Calculated properties

As measured, bulk IrAs2 (P21/c) has an optical gap of 1.0 eV (298 K, approximate). At the r2SCAN level, a (010)-oriented surface of iridarsenite (iridium diarsenide) (space group P21/c, no. 14) (12.2 Å thick) (remark: doubtful: the gap is so narrow that the bands may be crossed or inverted) shows a calculated Eg of 0.1 eV.
At the r2SCAN0+D4 level, a (11-20)-oriented surface of rhombohedral ordered In0.4Ga0.2Al0.4P (space group R3m, no. 160) (4.0 Å thick) shows a calculated Eg of 3.6 eV.
According to HSE06, a sheet of monoclinic ZrSnS4 (space group P2/m, no. 10) (number of layers: 3) has a calculated Eg of 1.1 eV.
According to SCAN, monoclinic YAl3N4 (space group Cm, no. 8) has a calculated Eg of 2.9 eV.
At the PBEsol level, monoclinic Al3Ga3As2P4 (space group Cm, no. 8) shows a calculated Eg of 1.2 eV.
According to LDA, monoclinic ordered Sc0.5Al0.5N (space group C2/m, no. 12) has a calculated Eg of 0.7 eV.
Experiment gives bulk SiO2 (hexagonal, P3121) a band gap of 8.9 eV (direct). At the HSE06@PBE level, the (110) surface of orthorhombic tridymite (SiO2) (space group C2221) (13.1 Å film) shows a calculated Eg of 4.0 eV.
In experiments on PbBi2Te4 (R-3m), the band gap is 0.23 eV (an indirect gap, at 17 K, by angle-resolved photoemission, on a single crystal). According to HSE06, a sheet of rucklidgeite (PbBi2Te4) (space group R-3m, no. 166) (number of layers: 2) has a calculated Eg of 1.0 eV.
According to MS2, a (10-10) film of Zn (zinc) (film thickness ~11 Å) has a calculated Eg of 0.0 eV.
Measurements on HfSiO4 (amorphous) find a band gap of 6.0 eV. According to HSE06@PBE, orthorhombic HfSiO4 (hafnium silicate) (space group Cmmm, no. 65) has a calculated Eg of 3.7 eV.
At the PBEsol level, a (010)-oriented surface of monoclinic InGa2Al3N6 (space group Cm, no. 8) (4.8 Å thick) shows a calculated Eg of 1.5 eV.
According to LDA, Ga4S3Te3 (space group Cm) has a calculated Eg of 0.0 eV.
According to PBEsol, a (010)-oriented surface of monoclinic ordered Zr0.25Ti0.75N (space group C2/m, no. 12) (6.1 Å thick) has a calculated Eg of 0.0 eV.
According to optB88-vdW, a (0001) film of Zr3Al (~10 Å thick, outermost Zr replaced by Nb) has a calculated Eg of 0.0 eV.
According to HSE06, α-NaS (space group P-62m) has a calculated Eg of 1.9 eV.
As measured, bulk GaP (sphalerite, F-43m) has a band gap of 2.24 eV (298 K). At the PBEsol level, a (110)-oriented surface of zincblende gallium phosphide (space group F-43m, no. 216) (9.6 Å thick) shows a calculated Eg of 0.9 eV.
At the HSE06 level, orthorhombic YScIn4Al2N8 (space group Fmm2, no. 42) shows a calculated Eg of 1.5 eV.
According to PBE, a (11-20)-oriented surface of trigonal Li3LaPSb (space group P3m1, no. 156) (8.9 Å thick) has a calculated Eg of 0.9 eV.
According to HSE06@PBE, a (010)-oriented surface of monoclinic ordered InP0.75As0.25 (space group Cm, no. 8) (8.4 Å thick) has a calculated Eg of 2.0 eV.
According to HSE06@PBE, tetragonal ordered ZnSe0.375S0.125Te0.5 (space group I-4m2, no. 119) has a calculated Eg of 1.8 eV.
According to r2SCAN, rhombohedral CdHfO3 (cadmium hafnate) (space group R3c, no. 161) has a calculated Eg of 3.1 eV.
At the LDA level, cubic ordered Na0.25Li0.75F (space group Pm-3m, no. 221) shows a calculated Eg of 7.3 eV.
When bulk In2O3 (corundum (α), R-3c) is measured, the optical gap is 3.7 eV. At the HSE06@PBE level, a (0001)-oriented surface of corundum-type indium oxide (space group R-3c, no. 167) (9.7 Å thick) shows a calculated Eg of 2.8 eV.
According to vdW-DF-C09, the (110) surface of KH (space group Fm-3m) (15.9 Å film) has a calculated Eg of 2.7 eV.